DFT results

Within PBEsol, CuGeNO (space group #59) is found to have a volume of 10 Å³ per atom.
Within PET-OMAD-S (machine-learned potential), CSi₂Sn₅ (space group #156) (at 8 GPa) is found to have a volume of 23 Å³ per atom.
GaInMg₃O₆ (space group #160) was studied in PBEsol, where its volume equals 12 Å³ per atom.
Within PET-OMat-S (machine-learned potential), Al₅Pt (space group #164) is found to have a volume of 16 Å³ per atom.
C₂Ge₅Si₆Sn (space group #160) was studied in N12, where its volume equals 18 Å³ per atom.
Within PBEsol, CdMgSe₂ (space group #115) (-1.2% biaxial strain in the (001) plane) is found to have a volume of 27 Å³ per atom.
In the lab, FeB (Pnma) shows a volume of 8.23 Å³/atom (300 K, diffraction). Within HSE06, iron monoboride (space group #63) (remark: doubtful) is found to have a volume of 9 Å³ per atom.
Within PET-OMat-S (machine-learned potential), BrCl₅Sr₃ (space group #38) is found to have a volume of 28 Å³ per atom.
Within HSE06, LuIn2S4 (space group Imma) is found to have a volume of 25 Å³ per atom.
Cu₂LaMg (space group #225) (+3.6% biaxial strain in the (111) plane) was studied in HSE06, where its volume equals 22 Å³ per atom.
Br₃Cs₄Cu (space group #65) was studied in BLYP+SOC, where its volume equals 55 Å³ per atom.
Within r²SCAN, Al₅AsP₄ (space group #44) is found to have a volume of 21 Å³ per atom.